Calculated properties

PBEsol gives anti-CdCl2-type Cs₂O a volume of 33.8 Å³ per atom. Experiment gives it a volume of 33.10 Å³/atom (diffraction).
PET-MAD-S 1.6 (machine-learned potential) predicts that ordered MgS₀.₅Se₀.₅ (P3m1, No. 156) has a volume of 24.5 Å³ per atom.
PBE gives Na₆CrP₄ (P6₃mc, No. 186) a volume of 22.7 Å³ per atom.
EAM (force field) gives CoAu₄ (P-1, No. 2) a volume of 15.8 Å³ per atom.
Stillinger-Weber (force field) predicts that ordered Hg₀.₅Zn₀.₅Se₀.₂₅S₀.₂₅Te₀.₅ (P3m1, No. 156) (-1.5% uniaxial strain parallel to [0001]) has a volume of 27.2 Å³ per atom.
SCAN gives V (Im-3m, No. 229) (under 2.5 GPa) a volume of 13.1 Å³ per atom. Measurements on V (Im-3m) at ambient pressure find a volume of 13.89 Å³/atom (diffraction).
PET-OMat-S (machine-learned potential) gives wurtzite MgS (P63mc) a volume of 23.1 Å³ per atom. In experiments on MgS (Fm-3m), the volume is 17.61 Å³/atom (diffraction).
r2SCAN+rVV10 gives L21 Cu₂NiSn a volume of 13.3 Å³ per atom. In the lab, it shows a volume of 13.26 Å³/atom (diffraction).
GFN1-xTB (tight binding) gives ordered WS₁.₂₅Se₀.₇₅ (P3m1, No. 156) (-3% biaxial strain parallel to (0001)) a volume of 16.8 Å³ per atom.
PW91 predicts that marcasite-type RuAs₂ (+2.4% biaxial strain parallel to (001)) has a volume of 17.9 Å³ per atom. Measurements on unstrained RuAs2 (Pnnm) find a volume of 16.61 Å³/atom (diffraction).
PBEsol gives LaCuOS (P4/nmm) a volume of 16.2 Å³ per atom. As measured, it has a volume of 17.00 Å³/atom (diffraction).
PET-MAD-S 1.6 (machine-learned potential) gives Ag₂AuBi (F-43m, No. 216) a volume of 20.6 Å³ per atom.